- ScCuS2 [P3m1], (11-20) surface, 9.4 Å film: HSE06 hybrid DFT theoretical min. direct gap 2.227 eV [observed: bulk ScCuS2 (P3m1): smallest direct gap = 2.3 eV (optical absorption)]
- ordered In0.5Ga0.25Al0.25As(010) surface [Cm], slab thickness = 10.5 Å: HSE06@PBE theoretical min. direct gap 1.407 eV
- rock-salt CaTe [Fm-3m], (110) surface, 15.6 Å film: HSE06 hybrid DFT theoretical min. direct gap 2.132 eV
- ordered TlCl0.5Br0.5(11-20) surface [R-3m], slab thickness = 6.8 Å: HSE06 hybrid DFT theoretical min. direct gap 2.678 eV
- GeBi2Se2Te2 [R3m], free-standing 2D crystal, layer number N = 1: revTPSS theoretical min. direct gap 0.925 eV
- rock-salt KCl [Fm-3m], (001) surface, 12.5 Å film: HSE06 hybrid DFT theoretical min. direct gap 6.236 eV [observed: bulk KCl (rock-salt, Fm-3m): band gap = 8.5 eV (approximate)]
- SiH [P-3m1], free-standing 2D crystal, 4L: DFT-LDA theoretical min. direct gap 1.951 eV
- ordered Mg0.25Zn0.75O [Cm]: PBE0@PBE theoretical min. direct gap 3.748 eV [observed: Mg0.25Zn0.75O (alloy, wurtzite, P63mc): band gap = 3.8 eV (film, 300 K, optical absorption)]
- PbSnO2 [P4mm], free-standing 2D crystal, layer number N = 1: rev-vdW-DF2 theoretical min. direct gap 2.460 eV
- monoclinic silver carbonate: DFT (PBEsol) theoretical min. direct gap 1.171 eV
- ordered SnSe0.5Te0.5(11-20) surface [R-3m], slab thickness = 4.3 Å: HSE06 hybrid DFT theoretical min. direct gap 1.649 eV
- Cu2InScO4 [P-3m1]: r2SCAN+D3(BJ) theoretical min. direct gap 1.611 eV
- half-Heusler lithium zinc phosphide(110) surface, slab thickness = 18.3 Å: PBE+D3(BJ) theoretical min. direct gap 1.360 eV
- 1T-SnSe2 [P-3m1], sheet, 1 layer: HSE03 theoretical min. direct gap 1.597 eV [observed: bulk SnSe2 (CdI2 type, P-3m1): smallest direct gap = 1.97 eV (single crystal, 77 K, allowed direct transitions, optical absorption edge)]
- BaCdPF(100) surface [P4/nmm], slab thickness = 4.3 Å: GLLB-SC theoretical min. direct gap 2.577 eV
- GaAl3O6 [R-3]: PBE0@PBE theoretical min. direct gap 7.405 eV [observed: GaAl3O6 (alloy, R-3c): band gap = 7.88 eV (film, XPS energy-loss onset)]